Computed values

Q: What does PBE+D3(BJ) give for tetragonal CaPbF4 [P4/nmm]?
A: The m_e* is 0.65 m_0.

Task: estimate the PBEsol result for NaCl-type ytterbium monoselenide (+3% biaxial strain in the (001) plane, other dimensions held).
Answer: total (electronic + ionic) dielectric constant 13

Q: What does PBE give for ZrHfS4 [P-4m2] (remark: without LO-TO splitting)?
A: The ω_max(Γ) is 368 cm^-1.

Q: What does PBEsol give for Mg4PbSiO8 [F-43m]?
A: The calculated E_g^dir is 1.768 eV.

Task: estimate the PET-OMat-S (machine-learned potential) result for tetragonal LuCrAsS [P4/nmm] (remark: doubtful: it relaxed to a cell whose proportions differ from the given one's by over 8%).
Answer: cell volume per atom 20 Å^3/atom

Task: estimate the PBEsol result for a 2D sheet of ScBiSe2Te.
Answer: in-plane ⟨Y_2D⟩ 64.24 N/m

Task: estimate the Stillinger-Weber (force field) result for hexagonal cadmium sulphide [P63mc] (+0.75% uniaxial strain along [0001]).
Answer: strain energy 0.480 meV per atom and σ (uniaxial, tension positive) 0.831 GPa

Task: estimate the rSCAN result for monoclinic ordered Hf0.5Zr0.5O2 [Pc] (on the lattice of HfTiO4).
Answer: m_e* 0.84 m_0

Q: What does GW (G0W0@PBEsol) give for cubic perovskite barium stannate?
A: The calculated E_g is 1.5 eV.
Experiment gives it a band gap of 2.97 eV (cubic perovskite, single crystal, 300 K, STEM-EELS).

Task: estimate the LDA result for InGa3S4 [P3m1] (remark: doubtful: it includes the strain energy of another functional's geometry).
Answer: formation energy -0.7 eV atom⁻¹

Q: What does r2SCAN give for trigonal Pb2SnNb3O9 [P-3m1] (+1.6% biaxial strain in the (0001) plane, other dimensions held)?
A: The mean nearest-neighbor separation is 2.209 Å, the minimum first-shell coordination distance d_min of Sn is 2.872 Å and the maximum distance from Sn to its first-shell neighbors is 2.920 Å.

Task: estimate the PET-OMat-S+D3(BJ) (machine-learned potential) result for trigonal ordered Sn0.25Si0.75C [P3m1].
Answer: compression modulus 182 GPa

Q: What does PET-OMat-S (machine-learned potential) give for monoclinic ZrTi5N6 [C2/m] (+1.2% uniaxial strain along [100])?
A: The strain energy is 1.505 meV per atom and the σ (uniaxial, tension positive) is 3.991 GPa.

Task: estimate the PBEsol result for SiO2 [P6222] (+0.5% biaxial strain in the (0001) plane) (remark: doubtful).
Answer: harmonic mean of the directional hole effective masses 3.008 m_0

Task: estimate the PBE result for NiAs-type titanium monoselenide.
Answer: density of states within about 0.2 eV of the Fermi energy 0.623 states/eV per atom and average Fermi velocity 2.387 10⁵ m/s

Q: What does PET-OMat-S (machine-learned potential) give for CoCuSn2 [P-6m2]?
A: The formation energy is 0.0 eV atom⁻¹.

Q: What does PBEsol give for HgCdS2 [P63mc] (on the lattice of HgZnS2)?
A: The mean nearest-neighbor separation is 2.427 Å and the mean bond length between the Cd site and its 4 nearest neighbours is 2.425 Å.

Q: What does PBE give for monoclinic MgCdZn2O4 [Pm]?
A: The calculated E_g is 0.7 eV.

Q: What does PBE give for orthorhombic SnSi2O6 [C222]?
A: The m_e* is 0.61 m_0.

Q: What does PBEsol give for a 2D sheet of ordered Sb2Se2.5S0.5 (-0.8% uniaxial strain in its plane, at right angles to a shortest lattice vector) (remark: doubtful)?
A: The harmonic mean of the directional hole effective masses is 0.894 m_0.

Q: What does HSE06@PBE give for monoclinic Be3Zn3S4Se2 [Cm] (+1% uniaxial strain along [001], other dimensions held)?
A: The calculated E_g is 3.9 eV.

Task: estimate the r2SCAN result for rhombohedral HgZnSeTe [R3m] (-3% biaxial strain in the (10-10) plane).
Answer: unit cell dimension c 20.58 Å, density 6.992 g/cm^3, mean nearest-neighbor separation 2.527 Å, minimum first-shell coordination distance d_min of Se 2.413 Å, maximum distance from Se to its first-shell neighbors 2.668 Å and out-of-plane strain normal to (10-10) 2.989 %

Task: estimate the MACE-MPA-0+D3(BJ) (machine-learned potential) result for cubic ordered K2Se0.25S0.75 [Pm-3m].
Answer: cell volume per atom 34 Å^3/atom

Task: estimate the PBEsol result for cubic HfIn [Pm-3m].
Answer: cell volume per atom 21 Å^3/atom